| Crystal | Space group | Case | Theory | Remark | Result | observed |
|---|---|---|---|---|---|---|
| Nb3Mo3GaGe | R3 | - | r²SCAN+rVV10 | - | N(E) within ~0.2 eV of EF 0.587 states/eV per atom | - |
| VAu | P4/mmm | -3% uniaxial strain along [001] | AM05 | - | N(E) within ~0.2 eV of EF 1.369 states/eV per atom; avg. Fermi velocity vF 3.230 10⁵ m/s | - |
| Nb2P3 | C2/m | - | HSE06 | - | N(E) within ~0.2 eV of EF 0.359 states/eV per atom | - |
| CeY2In3 | P4/mmm | - | HSE06 | - | N(E) within ~0.2 eV of EF 0.481 states/eV per atom; near-EF spin polarization 10.93 %; highest spin magnetic moment among all atomic sites 1.195 μB | - |
| Ir2NiCu2Al5 | Cm | -3% biaxial strain in the (010) plane | PBEsol | - | N(E) within ~0.2 eV of EF 0.378 states/eV per atom; strain energy per atom 26.25 meV atom⁻¹; half-trace of the in-plane stress tensor (compression negative) -10.58 GPa | - |
| VMnAl2 | P4/mmm | +1.5% biaxial strain in the (001) plane | PBEsol | - | N(E) within ~0.2 eV of EF 0.679 states/eV per atom; avg. Fermi velocity vF 2.953 10⁵ m/s; near-EF spin polarization -8.61 %; highest spin magnetic moment among all atomic sites 2.170 μB; magnetocrystalline anisotropy energy E_MCA (positive favors an easy axis) 0.069 meV atom⁻¹; magnetocrystalline anisotropy energy per unit volume (positive values favor an easy axis) 0.829 MJ/m³ | - |
| Cu2Al3 | P-3m1 | - | MN15-L | - | N(E) within ~0.2 eV of EF 0.212 states/eV per atom | - |
| Mg4Pt3In | P4/mmm | - | r²SCAN-L | - | N(E) within ~0.2 eV of EF 0.312 states/eV per atom | - |
| YCo5 | P6/mmm | - | PBEsol | - | N(E) within ~0.2 eV of EF 1.575 states/eV per atom; near-EF spin polarization -76.49 %; highest spin magnetic moment among all atomic sites 1.458 μB | ordered moment = 1.74 μB (CaCu5 type, for Co, neutron diffraction) |
| IrB | Cmcm | -1.5% biaxial strain in the (010) plane | PBEsol+D3(BJ)+SOC | - | N(E) within ~0.2 eV of EF 0.124 states/eV per atom; strain energy per atom 8.343 meV atom⁻¹; half-trace of the in-plane stress tensor (compression negative) -8.221 GPa | - |
| Y8ON | C2 | +3% biaxial strain in the (010) plane, other dimensions held | AM05 | - | N(E) within ~0.2 eV of EF 1.494 states/eV per atom | - |
| MnFe3Ga4 | P4/mmm | - | PBEsol | - | N(E) within ~0.2 eV of EF 0.956 states/eV per atom; near-EF spin polarization -64.90 %; Hill shear modulus 85.86 GPa; VRH Young's modulus 223.0 GPa; elastic stiffness constant C11 251.7 GPa; elastic stiffness constant C12 149.4 GPa | - |
| rutile VO2 | P42/mnm | +1.12% shear strain between [110] and [001] | AM05 | - | N(E) within ~0.2 eV of EF 0.536 states/eV per atom; near-EF spin polarization 83.97 %; highest spin magnetic moment among all atomic sites 1.022 μB | - |
| Sc2Ir2Zn | Immm | - | SCAN | - | N(E) within ~0.2 eV of EF 0.508 states/eV per atom | - |
| CuTlTe2 | I-42d | - | PBEsol | - | N(E) within ~0.2 eV of EF 0.131 states/eV per atom | - |
| Ca6AlGaO2 | Fm-3m | - | LDA | - | N(E) within ~0.2 eV of EF 0.749 states/eV per atom | - |
| HfAlS2 | R-3m | - | MS1 | - | N(E) within ~0.2 eV of EF 0.403 states/eV per atom | - |
| Ta2VFe3 | R-3m | +4.5% biaxial strain in the (0001) plane, other dimensions held | r2SCAN | doubtful | N(E) within ~0.2 eV of EF 0.776 states/eV per atom; near-EF spin polarization 26.71 %; highest spin magnetic moment among all atomic sites 2.627 μB; orbital moment of the most magnetic element 0.050 μB; strain energy per atom 68.34 meV atom⁻¹; half-trace of the in-plane stress tensor (compression negative) 15.66 GPa | - |
| NiFe | R-3m | - | r2SCAN | - | N(E) within ~0.2 eV of EF 0.926 states/eV per atom; avg. Fermi velocity vF 3.627 10⁵ m/s; near-EF spin polarization -70.64 %; highest spin magnetic moment among all atomic sites 2.889 μB; total energy with respect to the P42/mmc structure 88.34 meV atom⁻¹ | NiFe (alloy, Fm-3m): ordered moment = 2.6 μB (for Fe, neutron diffuse scattering) |
| Ca2TaPt4Si3 | P-4m2 | - | PBEsol | - | N(E) within ~0.2 eV of EF 0.644 states/eV per atom | - |
| YNi2Ga | P63/mmc | - | PBEsol | - | N(E) within ~0.2 eV of EF 0.562 states/eV per atom | - |
| ScTaNb | P3m1 | - | LDA | - | N(E) within ~0.2 eV of EF 1.219 states/eV per atom; avg. Fermi velocity vF 2.939 10⁵ m/s | - |
| RhLi7 | Fm-3m | - | LDA | - | N(E) within ~0.2 eV of EF 0.404 states/eV per atom | - |
| CsCl-type TaRu | - | at 3 GPa | r²SCAN-L | - | N(E) within ~0.2 eV of EF 1.583 states/eV per atom; avg. Fermi velocity vF 3.346 10⁵ m/s | - |